First-principles data

Crystal  Symmetry  Case  Functional  Remark  Result  lab value
TaNb2B2  P4/mbm  -  DFT (PBE)  -  cell volume per atom 12.7 A^3/atom  -
trigonal ordered InSe0.625S0.375  P3m1, #156  -  BLYP+D3  -  theoretical band gap 0.45 eV  -
orthorhombic TaBiSr2O6  Pmm2, #25  -  rVV10  -  formation energy from the elements -2.61 eV atom⁻¹  -
BaSrZr2O6  Cmmm  -  MACE-MPA-0 (machine-learned potential)  -  cell volume per atom 15.0 A^3/atom  -
monoclinic TiSi2O6  C2, #5  -3.6% [010] uniaxial strain  DFT (PBEsol)  -  cell volume per atom 13.1 A^3/atom  -
hexagonal Ni2PBr  P-6m2, #187  -  DFT (r2SCAN)  -  density of states within about 0.2 eV of the Fermi energy 0.897 states/eV per atom; mean Fermi velocity ⟨vF⟩ 2.672 10⁵ m/s  -
B2 RuTa  Pm-3m, #221  -  vdW-DF-cx  doubtful: the cell is unstable against strain in DFT  elastic constant C11 138.6 GPa; elastic constant C12 339.2 GPa; elastic constant C44 90.36 GPa  -
rock-salt lead selenide  Fm-3m, #225  +1.6% [110] uniaxial strain  RPBE  -  cell volume per atom 31.2 A^3/atom  unstrained PbSe (Fm-3m): volume = 28.71 Å³/atom (diffraction)
tetragonal Al2NiTi  I4/mmm, #139  uniaxially strained by +4.5% along [001], zero transverse strain  DFT (r2SCAN)  -  density of states within about 0.2 eV of the Fermi energy 0.539 states/eV per atom; mean Fermi velocity ⟨vF⟩ 3.430 10⁵ m/s; spin polarization ratio near the Fermi energy 29.07 %; maximum local spin moment 1.165 μB  -
KBiHf2O6  Pmm2  +3% uniaxial strain along [010]  RPBE  -  energy relative to the unstrained structure 6.872 meV/atom; uniaxial stress σ (positive in tension) 4.662 GPa  -
CaCuSi  P-62m  -  DFT (PBEsol)  -  theoretical band gap 0.00 eV  -
hexagonal GaMn6DyGe5  P-6m2, #187  -  DFT (PBE)  -  a-axis lattice constant 5.160 Å; unit cell dimension c 8.210 Å  -
tetragonal Sn2PbBaO6  P4/mmm, #123  -  GW (G₀W₀@PBE)  -  theoretical band gap 2.52 eV  -
hexagonal CuLu3S3Te2  P-62m, #189  -  PBEsol+D3  -  electron band mass 0.60 m0  -
tetragonal CuKH3  I4/mcm, #140  -  PET-OMAD-S (machine-learned potential)  -  cell volume per atom 11.1 A^3/atom  -
anatase titanium dioxide  I4_1/amd, #141  relaxed from anatase  GW (G₀W₀@PBE)  -  theoretical smallest valence-to-conduction band gap at the same k-point 3.943 eV  smallest direct gap = 3.5 eV (anatase)
monoclinic BiSb3Se2Te4  Cm, #8  +1.5% [010] uniaxial strain  PBE+D3(BJ)  -  a-axis lattice constant 19.63 Å; b 4.282 Å; unit cell dimension c 7.278 Å; mass per unit volume 6.809 g cm⁻³; average nearest-neighbour interatomic distance 2.959 Å; shortest Sb nearest-neighbour distance 2.797 Å  -
tetragonal ordered Sn0.5Ge0.5O2  P-42_1m, #113  +3.38% shear deformation between [100] and [001]  DFT (PBEsol)  -  average nearest-neighbour interatomic distance 1.924 Å; shortest Ge nearest-neighbour distance 1.888 Å; distance from germanium to the furthest atom in its first coordination sphere 1.951 Å  -
rhombohedral WTa4C5  R-3m, #166  -  DFT (PBEsol)  -  density of states within about 0.2 eV of the Fermi energy 0.340 states/eV per atom  -
B3 silver bromide  -  ε_biax = +0.5% in the (001) plane  GW (G₀W₀@PBE)  -  theoretical smallest valence-to-conduction band gap at the same k-point 2.401 eV  unstrained AgBr (phase not stated): smallest direct gap = 4.44 eV (4.2 K, exciton peak plus binding energy, optical absorption)
hexagonal V3Ti3GeSi2  P-62m, #189  constrained to the Ti3Co3GeSi2 lattice  WC  -  density of states within about 0.2 eV of the Fermi energy 0.944 states/eV per atom  -
orthorhombic SnCu3Ag3Sb  Pmm2, #25  ε_biax = +1% in the (001) plane  PET-OMAD-S (machine-learned potential)  -  energy relative to the unstrained structure 1.334 meV/atom; average in-plane normal stress (+ tensile, − compressive) 1.119 GPa  -
trigonal AlGa2N2P  P3m1, #156  ε_biax = -1.5% in the (0001) plane  DFT (r2SCAN)  -  density of states within about 0.4 eV of the Fermi energy 0.059 states/eV per atom; energy relative to the unstrained structure 5.843 meV/atom; average in-plane normal stress (+ tensile, − compressive) -4.699 GPa  -
monoclinic Sn3TiSe8  P2/m, #10  ε_biax = +2.25% in the (100) plane  PBE+D3(BJ)  -  cell volume per atom 24.7 A^3/atom  -
SiO2  I4/mmm  at 6 GPa  DFT (PBEsol)  -  theoretical band gap 5.53 eV  SiO2 (α-quartz, P3121) at ambient pressure: band gap = 8.9 eV
monoclinic CdBe3O4  Pm, #6  -  DFT (PBEsol)  -  frequency of the lowest Γ-point optical mode (negative values denote imaginary frequencies) 113.8 cm-1; direction-averaged optical dielectric constant 3.924; static refractive index n(0) averaged over directions 1.981  -
GaAlO3  R3c  -1.5% biaxial strain in the (10-10) plane  PET-OMAD-S (machine-learned potential)  -  energy relative to the unstrained structure 5.402 meV/atom; average in-plane normal stress (+ tensile, − compressive) -6.492 GPa  -
tetragonal NbVO4  I4_1md, #109  -  DFT (PBE)  -  net spin moment 0.33 μB/atom  -
orthorhombic silicon carbide  Imm2, #44  -  GFN1-xTB (tight binding)  -  frequency of the lowest Γ-point optical mode (negative values denote imaginary frequencies) 181.4 cm-1  -
tetragonal ordered GaP0.2As0.8  I-4, #82  ε_biax = -0.75% in the (001) plane  PET-OMat-S (machine-learned potential)  -  energy relative to the unstrained structure 0.847 meV/atom; average in-plane normal stress (+ tensile, − compressive) -0.797 GPa  -
NiAl6  R-3m  -3.6% biaxial strain in the (0001) plane  EAM (force field)  -  cell volume per atom 14.6 A^3/atom  -
PbZnO2  -  2D sheet  DFT-LDA  -  theoretical smallest valence-to-conduction band gap at the same k-point 3.309 eV  -